SevenNet-l3i5 (machine-learned potential) run on Mg2Zn2S3Te [R3m] finished: stiffness matrix element C44 = 11.44 GPa, Poisson's ratio (Voigt–Reuss–Hill average) = 0.359, longitudinal wave velocity of the polycrystalline aggregate = 4.541 km/s, transverse sound velocity vt of the polycrystalline aggregate = 2.132 km/s, Debye temperature from elastic wave velocities = 247.8 K
MACE-MPA-0 (machine-learned potential) run on orthorhombic Zn₂InNO₂ [Cmc2₁] finished: Voigt–Reuss–Hill shear modulus = 37.49 GPa, isotropic Young's modulus in the Voigt–Reuss–Hill (VRH) scheme = 100.4 GPa, Poisson's ratio (Voigt–Reuss–Hill average) = 0.339, longitudinal wave velocity of the polycrystalline aggregate = 5.090 km/s, transverse sound velocity vt of the polycrystalline aggregate = 2.512 km/s, Debye temperature from elastic wave velocities = 351.9 K
PBEsol run on cubic potassium metatantalate, -2% [111] uniaxial strain (remark: without LO-TO splitting) finished: highest Γ-point phonon frequency = 547 cm-1; vs measured: unstrained KTaO3 (Pm-3m): highest zone-centre phonon 546 cm⁻¹ (single crystal, 300 K, hyper-Raman scattering)
PBEsol run on TaNb4 [R-3m], on the lattice of TaMo4 (remark: without LO-TO splitting) finished: highest Γ-point phonon frequency = 238 cm-1
HSE06 run on trigonal CoCu₂In₂ [P3m1] finished: N(E) within ~0.2 eV of EF = 0.310 states/eV per atom, spin polarization P close to the Fermi level = -32.67 %
PET-OMAD-S (machine-learned potential) run on tetragonal Cs₃RbTe₂ [P-4m2] finished: Voigt–Reuss–Hill shear modulus = 4.27 GPa, isotropic Young's modulus in the Voigt–Reuss–Hill (VRH) scheme = 11.35 GPa, stiffness matrix element C11 = 15.70 GPa, stiffness matrix element C12 = 9.17 GPa, stiffness matrix element C13 = 7.96 GPa, stiffness matrix element C33 = 17.90 GPa
r2SCAN run on orthorhombic GaAl₂B₂P₅ [Imm2] finished: effective mass of electrons = 0.37 m0
HISS run on monoclinic BaSr₂Zn₃O₆ [C2] finished: effective mass of electrons = 0.40 m0
HSE06 run on CsK3Au2Bi2 [Pm] finished: harmonic mean of the directional hole effective masses = 1.583 m0, Voigt–Reuss–Hill shear modulus = 6.01 GPa, isotropic Young's modulus in the Voigt–Reuss–Hill (VRH) scheme = 15.84 GPa, maximum phonon frequency at Γ (simulation cell) = 149.5 cm-1, mixing energy relative to Cs₂AuBi and K₂AuBi in the Cmcm structure = 10.76 meV/atom, Poisson's ratio (Voigt–Reuss–Hill average) = 0.318
B1WC run on ZnGaAlS2O2 [C2], -2% biaxial strain in the (001) plane finished: calculated bandgap energy = 2.59 eV
SOGGA run on monoclinic Na₂Ni₃ [C2/m] finished: N(E) within ~0.4 eV of EF = 1.120 states/eV per atom, spin polarization P close to the Fermi level = -43.20 %, largest single-site spin moment (m_max) = 0.410 Bohr magnetons
SevenNet-l3i5+D3(BJ) (machine-learned potential) run on tetragonal Cs₂MgH₄ [I4/mmm], -1.6% [100] uniaxial strain (remark: without LO-TO splitting) finished: highest Γ-point phonon frequency = 1039 cm-1
MACE-MPA-0 (machine-learned potential) run on monoclinic Sr₂CrNbO₆ [C2/m], P = 2 GPa (remark: not the ground state) finished: minimum optical phonon frequency ω_min at the Γ point (imaginary modes negative) = 44.23 cm-1
OFR2 run on cubic PdAl [P2₁3] finished: N(E) within ~0.2 eV of EF = 0.266 states/eV per atom
LDA run on tetragonal Ba₂TlNbO₆ [I4/m] finished: effective mass of electrons = 0.33 m0
HSE06 run on tetragonal Mo₃HfCN₃ [P4mm], fixed Ti₃HfCN₃ cell finished: calculated bandgap energy = 0.00 eV
PBEsol run on monoclinic NaLi₃Be₂TeS₃ [Cm] finished: harmonic mean of the directional hole effective masses = 0.742 m0, maximum phonon frequency at Γ (simulation cell) = 595.5 cm-1
optB88-vdW run on Ga3Al2N4P [R3m], -1% biaxial strain in the (10-10) plane finished: N(E) within ~0.2 eV of EF = 0.061 states/eV per atom
PBEsol run on monoclinic AlScN₂ [C2/m] (remark: without LO-TO splitting) finished: highest Γ-point phonon frequency = 760 cm-1
r2SCAN run on hexagonal NaAgF₂ [P6₃/mmc] finished: unit-cell parameter a = 3.226 angstrom, cell length c = 11.66 angstrom, mass per unit volume = 5.338 g/cm³, average nearest-neighbour interatomic distance = 2.315 angstrom
r2SCAN run on InGa4P5 [Imm2] finished: harmonic mean of the directional hole effective masses = 0.256 m0
PBEsol run on orthorhombic MgCd₂HgSe₄ [Amm2] (remark: doubtful) finished: average κL at 300 K = 1.938 W/m·K, lattice thermal conductivity (κxx + κyy + κzz)/3 at 300 K with one isotope per element = 1.957 W/m·K
HSE06 run on Li2InAlSe4 [I-4] finished: mass per unit volume = 3.959 g/cm³, average nearest-neighbour interatomic distance = 2.462 angstrom, unit-cell parameter a = 5.930 angstrom, cell length c = 11.25 angstrom, ⟨d⟩ from the Li site to its 4 NNs = 2.558 angstrom
LDA run on L10 iron platinum [P4/mmm], P = 12 GPa finished: minimum optical phonon frequency ω_min at the Γ point (imaginary modes negative) = 187.6 cm-1
LDA run on orthorhombic La₃As₂Se [Immm] (remark: doubtful: it includes the strain energy of another functional's geometry) finished: formation energy = -1.73 eV/atom
PBEsol run on orthorhombic RuSi (ruthenium monosilicide) [Pnma] finished: minimum optical phonon frequency ω_min at the Γ point (imaginary modes negative) = 133.5 cm-1
rVV10 run on monoclinic PoCl [C2/m] finished: formation energy = -0.55 eV/atom
revM11 run on YSc2AlN4 [R-3m], at 3 GPa finished: calculated Eg^dir = 8.239 eV
PBEsol run on BaSeI [Immm] finished: volume per atom = 39.2 Å³ per atom
PBEsol run on monoclinic Y₄Si₃Ge [Cm] finished: formation energy = -0.94 eV/atom
r2SCAN run on trigonal BaPb₂N₂ [P-3m1] finished: minimum optical phonon frequency ω_min at the Γ point (imaginary modes negative) = 42.79 cm-1
PBEsol+D3(BJ)-ATM+SOC run on BeGaAlTe4 [I-4] finished: minimum optical phonon frequency ω_min at the Γ point (imaginary modes negative) = 65.15 cm-1